Calculated properties

| formula | space group | case | theory | result | experiment |
|---|---|---|---|---|---|
| lithium tetrafluoroaurate (LiAuF4) | C2/m, monoclinic | - | HSE06 | calculated minimum vertical gap between the valence and conduction bands 4.27 eV | - |
| intermetallic LiThRhSn | F-43m, cubic | - | HSE06 | calculated minimum vertical gap between the valence and conduction bands 1.60 eV | - |
| K4CrMoO8 (potassium chromium molybdenum oxide) | P21/m, monoclinic | - | r2SCAN | calculated minimum vertical gap between the valence and conduction bands 3.48 eV | - |
| β-potassium silanide | Pnma, orthorhombic | - | PBE | calculated minimum vertical gap between the valence and conduction bands 2.54 eV | - |
| Li5NO | R3m, rhombohedral | - | HSE06 | calculated minimum vertical gap between the valence and conduction bands 3.78 eV; density 1.89 g/cm3 | - |
| aluminum antimonate (AlSbO4) | P21/c, monoclinic | - | PBE | calculated minimum vertical gap between the valence and conduction bands 1.62 eV | - |
| KCeF4 (potassium cerium fluoride) | I41/amd, tetragonal | - | r²SCAN+U | calculated minimum vertical gap between the valence and conduction bands 1.93 eV | - |
| Rb2AuInI6 (rubidium gold indium iodide) | P1, triclinic | - | HSE06 | calculated minimum vertical gap between the valence and conduction bands 2.83 eV | - |
| Cs2AuRhO4 (cesium gold rhodium oxide) | Amm2, orthorhombic | - | r2SCAN | calculated minimum vertical gap between the valence and conduction bands 0.76 eV | - |
| Cu2ZnSiS4 | Pmn21 | - | HSE06 | calculated minimum vertical gap between the valence and conduction bands 2.72 eV | smallest direct gap = 3.39 eV (wurtz-stannite, single crystal, E perpendicular to c, extrapolated to 0 K, piezoreflectance) |
| scandium carbodiimide (Sc2(CN2)3) | C2/m, monoclinic | - | HSE06 | calculated minimum vertical gap between the valence and conduction bands 4.38 eV | - |
| RbBiF6 | P312 | - | HSE06 | calculated minimum vertical gap between the valence and conduction bands 5.90 eV; density 3.58 g/cm3; energy relative to competing phases 7 meV atom⁻¹ | - |
| Na2PdO2 (sodium palladium oxide) | C2/m, monoclinic | spin polarization neglected | r²SCAN+rVV10 | calculated minimum vertical gap between the valence and conduction bands 2.17 eV | - |
| CaLuAlO4 (calcium lutetium aluminum oxide) | Pc, monoclinic | - | r2SCAN | calculated minimum vertical gap between the valence and conduction bands 5.10 eV | - |
| GeOSr3 | Pnma, orthorhombic | - | HSE06 | calculated minimum vertical gap between the valence and conduction bands 0.78 eV | - |
| ordered Ac2Te2.5S0.5 | P21/m, monoclinic | - | HSE06 | calculated minimum vertical gap between the valence and conduction bands 1.08 eV | - |
| Hf3Lu4N4S6 | Pm, monoclinic | - | HSE06 | calculated minimum vertical gap between the valence and conduction bands 1.95 eV; density 7.88 g/cm3 | - |
| B2Ba2CdO6 | R-3m, rhombohedral | - | HSE06 | calculated minimum vertical gap between the valence and conduction bands 4.96 eV; density 5.57 g/cm3; energy relative to competing phases 10 meV atom⁻¹ | - |
| MnF4 | I4/mmm | - | r²SCAN+U | calculated minimum vertical gap between the valence and conduction bands 0.55 eV | - |
| rubidium tin bromide (RbSnBr3) | Pna21, orthorhombic | - | HSE06 | calculated minimum vertical gap between the valence and conduction bands 1.70 eV; calculated electronic band gap Eg with SOC included 1.49 eV | - |
| thorium nitride fluoride (ThNF) | Pmmn, orthorhombic | - | HSE06 | calculated minimum vertical gap between the valence and conduction bands 2.88 eV; density 9.05 g/cm3; energy relative to competing phases 125 meV atom⁻¹ | ThNF (R-3m): band gap = 3.0 eV (approximate experimental value) |
| LuPaO4 (lutetium protactinium oxide) | Pmmn, orthorhombic | - | HSE06 | calculated minimum vertical gap between the valence and conduction bands 4.62 eV | - |
| CdCuPS4 | Pna21, orthorhombic | - | HSE06 | calculated minimum vertical gap between the valence and conduction bands 2.62 eV | - |
| beta-nickel hydroxide | - | - | HSE06 | calculated minimum vertical gap between the valence and conduction bands 4.88 eV | optical gap = 3.7 eV (approximate, p-type, discharged electrode material, optical absorption) |